DFT results

rhombohedral La2C (R-3m, #166) | r2SCAN | volume 28.2 Å3/atom
rhombohedral KSmS2 (R-3m, #166) | r2SCAN+rVV10 | volume 26.6 Å3/atom; vs expt.: volume = 26.78 Å³/atom (293 K, diffraction)
CoP2 (P21/c) | r2SCAN | volume 12.9 Å3/atom
tetragonal Sr2CuO4 (I4/mmm, #139) | r2SCAN+rVV10 | volume 12.8 Å3/atom
hexagonal La23CoAl72 (P-6m2, #187), nonmagnetic calculation | r2SCAN | volume 22.1 Å3/atom
triclinic Bi8OsSb3S16Br4 (P-1, #2) | r2SCANh | volume 25.4 Å3/atom
tetragonal Ti4VGa3 (I4/mmm, #139) | r2SCAN | volume 15.3 Å3/atom
hexagonal Y3CuSiSe7 (P63, #173) | HSE06 | volume 23.0 Å3/atom
orthorhombic NbTe5 (Cmcm, #63) | optB86b-vdW | volume 31.0 Å3/atom
hexagonal Y3SiN2 (P63/mmc, #194) | PBEsol | volume 17.0 Å3/atom
Fe5AlSi4 (P4/mmm) | PBEsol | volume 10.4 Å3/atom
orthorhombic Cs2GeTe4 (Pnma, #62) | r2SCAN+rVV10 | volume 39.7 Å3/atom
trigonal ordered GaSe0.5S0.5 (P3m1, #156) | rev-vdW-DF2 | volume 27.4 Å3/atom
cubic HfS2 (hafnium(IV) sulfide) (Fd-3m, #227) | r2SCAN | volume 23.1 Å3/atom
tetragonal Ta2Nb3Mo2 (I4/mmm, #139) | r2SCAN | volume 17.2 Å3/atom
GeSiSe3 (P21/c) | optB86b-vdW | volume 25.4 Å3/atom